Computed values

When the (110) surface of Zr$_{4}$HfN (space group P$\bar{1}$) (3.7 Å film) is calculated with DFT (PBEsol), the average DOS within approximately ±0.2 eV of the Fermi level is 1.351 states/eV per atom.
When a Hg dopant on a Bi site (site 2 of 2) in HfBi$_{2}$CaO$_{6}$ (space group R3) (1 in 6) is calculated with r2SCAN meta-GGA, the net μ$_{spin}$ per cell is 1 μ_B and the highest spin magnetic moment among all atomic sites is 0.184 μ_B.
We ran r2SCAN+D3(BJ) on a neutral Se-on-S antisite (site 5 of 7) in W$_{2}$Nb$_{2}$S$_{7}$Se (space group P1) (24-atom cell) and found that its average DOS within approximately ±0.4 eV of the Fermi level is 0.448 states/eV per atom.
When a 2D sheet of Sn$_{2}$NbS$_{6}$ (space group P$\bar{3}$1m) (1 layer) is calculated with PET-OMAD-S (machine-learned potential) (remark: doubtful: it includes the strain energy of another functional's geometry), the formation energy per atom is -0.6 eV per atom.
When chalcopyrite AgAlSe2 (space group I-42d) is calculated with DFT (PBEsol), the G$_{H}$ is 17.87 GPa, the Hill-averaged Young's modulus is 48.94 GPa, the elastic modulus C$_{11}$ is 80.67 GPa, the elastic modulus C$_{12}$ is 55.14 GPa, the elastic modulus C$_{13}$ is 54.33 GPa and the elastic modulus C$_{33}$ is 73.18 GPa.
When Nb8ReN9 (space group Cm) (close pair) is calculated with DFT (PBEsol) (remark: doubtful), the energy of the pair relative to the two isolated defects is 0.518 eV.
We ran HISS on the (11-20) surface of ThCd2 (space group P6/mmm) (12.5 Å film) (remark: doubtful: it includes the strain energy of another functional's geometry) and found that its specific surface energy is 1.0 J/m².
We ran DFT (PBEsol) on Al$_{2}$AgSrSi (space group Imm2) and found that its calculated VBM–CBM gap is 0.0 eV.
When AgCu$_{3}$Pt$_{6}$Ti$_{2}$ (space group Cm) is calculated with r2SCAN meta-GGA, the average DOS within approximately ±0.4 eV of the Fermi level is 0.402 states/eV per atom and the mixing energy relative to TiPt$_{3}$Ag$_{2}$ and TiPt$_{3}$Cu$_{2}$ in the Cmmm structure is 17.08 meV atom⁻¹.
We ran HSE06 hybrid DFT on a P dopant on a S site in AlCuSSe (space group I2$_{1}$2$_{1}$2$_{1}$) (1 in 8) and found that its calculated width of the largest electronic gap close to E$_{F}$ is 1.712 eV, its calculated electronic gap between occupied and empty levels is 0.884 eV, its net μ$_{spin}$ per cell is 1 μ_B and its highest spin magnetic moment among all atomic sites is 0.225 μ_B.
When ordered Sn$_{0.25}$Si$_{0.75}$ (space group P$\bar{4}$m2) is calculated with HSE06 hybrid DFT, the calculated width of the largest electronic gap close to E$_{F}$ is 0.591 eV and the calculated electronic gap between occupied and empty levels is 0.591 eV.
We ran HSE06 hybrid DFT on Li3BiO4 (space group P2/c) and found that its calculated electronic gap between occupied and empty levels is 3.069 eV.
When the (001) surface of Cu$_{2}$NiLa (space group P$\bar{1}$) (12.0 Å film) is calculated with HSE12s (remark: doubtful: it includes the strain energy of another functional's geometry), the specific surface energy is 1.1 J/m².
We ran HSE06 hybrid DFT on a Hg dopant on a Bi site (site 1 of 2) in GeBi$_{4}$Te$_{7}$ (space group P$\bar{3}$m1) (1 in 12) (remark: doubtful: the k-mesh, or the interpolation on it, may be too coarse) and found that its calculated width of the largest electronic gap close to E$_{F}$ is 0.921 eV. When undoped GeBi4Te7 (P-3m1) is measured, the band gap is 0.21 eV (powder, temperature dependence of resistivity in the intrinsic region).
When In$_{2}$Y$_{3}$La (space group Pmc2$_{1}$) is calculated with MACE-MPA-0 (machine-learned potential) (remark: without LO-TO splitting), the ω$_{max}$(Γ) is 139 1/cm.
When a neutral missing Au atom (site 1 of 4) in Sn$_{3}$Ga$_{3}$Au$_{4}$ (space group P3m1) (40-atom cell) is calculated with rVV10, the average DOS within approximately ±0.4 eV of the Fermi level is 0.377 states/eV per atom.
When the (110) surface of Mg2AuAg (space group Fm-3m) (9.2 Å film) is calculated with r2SCAN meta-GGA, the mean nearest-neighbor separation is 2.783 angstrom, the slab thickness between the outermost nuclei is 7.012 angstrom and the minimum atomic pair distance r$_{min}$ is 2.718 angstrom.
When CaAuAgIn (space group F-43m) is calculated with SG4, the elastic modulus C$_{44}$ is 33.29 GPa, the Poisson's ratio (Hill) is 0.361, the longitudinal wave speed c$_{L}$ in a polycrystal is 3.319 km s⁻¹, the isotropic aggregate V$_{S}$ is 1.548 km s⁻¹ and the Debye temperature Θ$_{D}$ from the average sound velocity is 189.1 K.
We ran r2SCAN meta-GGA on an Ag dopant on a Cu site in Ga$_{2}$Cu$_{2}$STe$_{3}$ (space group C2) (1 in 8) and found that its cell length a is 12.97 angstrom, its b-axis length is 5.910 angstrom, its lattice constant c is 5.882 angstrom, its doped-site bond distance d$_{avg}$, averaged over the 4 nearest neighbours is 2.678 angstrom and its relative change in volume per atom is 1.579 %.
When Mo$_{2}$Y$_{2}$O$_{7}$ pyrochlore is calculated with HSE12s, the highest spin magnetic moment among all atomic sites is 1.333 μ_B.
When the (110) surface of InSc$_{2}$Mg (space group Pmmm) (5.2 Å film) is calculated with SG4 (remark: doubtful: it includes the strain energy of another functional's geometry), the specific surface energy is 1.2 J/m².
When the (100) surface of Al$_{2}$InNP$_{2}$ (space group Imm2) (5.6 Å film) is calculated with HSE06 hybrid DFT, the mean nearest-neighbor separation is 2.053 angstrom, the slab thickness between the outermost nuclei is 4.263 angstrom and the minimum atomic pair distance r$_{min}$ is 1.779 angstrom.
We ran AM05 on Y2Sb (space group Pnma) and found that its average DOS within approximately ±0.4 eV of the Fermi level is 1.185 states/eV per atom.
When a (110)-cut slab of Ir$_{4}$Cr (about 8 Å thick ({210} on the underlying cubic axes)) is calculated with HSE06 hybrid DFT (remark: doubtful), the E$_{vac}$ − E$_{F}$ is 5.1 eV.
When Ni$_{11}$CoFe$_{4}$ (space group P4/mmm) is calculated with r2SCAN meta-GGA (remark: doubtful: it includes the strain energy of another functional's geometry), the formation energy per atom is -0.1 eV per atom.
We ran r2SCAN meta-GGA on a neutral missing Al atom (8-fold site) in Al$_{3}$Rh$_{2}$Ni (space group P$\bar{3}$m1) (36-atom cell) and found that its average outward breathing displacement of the defect's nearest neighbours is -0.002 angstrom and its largest host-atom relaxation distance is 0.038 angstrom.
We ran DFT (PBEsol) on InBiTe2 (space group R3m) (remark: without LO-TO splitting) and found that its ω$_{max}$(Γ) is 117 1/cm.
When a S dopant on a N site in Nb$_{2}$CN (space group Cmc2$_{1}$) (1 in 8) is calculated with HSE06 hybrid DFT, the average DOS within approximately ±0.4 eV of the Fermi level is 0.395 states/eV per atom.
We ran DFT (PBEsol) on a (001)-cut slab of RhIr$_{2}$ (about 11 Å thick) and found that its cell length a is 3.813 angstrom, its b-axis length is 3.813 angstrom, its mean nearest-neighbor separation is 2.645 angstrom and its thickness t measured between outermost atomic centres is 9.384 angstrom.
When Zn$_{4}$Sr$_{2}$Ba (space group Immm) is calculated with HSE06 hybrid DFT (remark: doubtful: it includes the strain energy of another functional's geometry), the formation energy per atom is -0.2 eV per atom.
When the (110) surface of Ag$_{2}$PdF$_{5}$ (space group C2/c) (9.6 Å film) is calculated with DFT (PBEsol), the specific surface energy is 0.3 J/m².
We ran DFT (PBEsol) on Al$_{8}$NiZr$_{2}$ (space group P4/mmm) and found that its average DOS within approximately ±0.4 eV of the Fermi level is 0.393 states/eV per atom.